First-principles data

Crystal, Symmetry, System, Method, Result, observed
Sc4AlInN6, Cm, -, PET-OMAD-S (machine-learned potential), formation energy from the elements -1.53 eV per atom, -
orthorhombic perovskite RbNbO3, -, "neutral vacant O site (VO) (next to 1 Nb), 30-atom cell, from the pure elements", MACE-MPA-0 (machine-learned potential), formation energy 4.37 eV, -
GeZrO4, Cmmm, -, PET-OMAD-S (machine-learned potential), volume per atom 11.1 Å^3/atom, GeZrO4 (I41/a): volume = 10.41 Å³/atom (diffraction)
GeSi2, Pm, -, PBE, unit-cell parameter a 6.811 Å; lattice parameter b 3.938 Å; unit-cell parameter c 9.637 Å; β (conventional cell) 90.00 degrees, -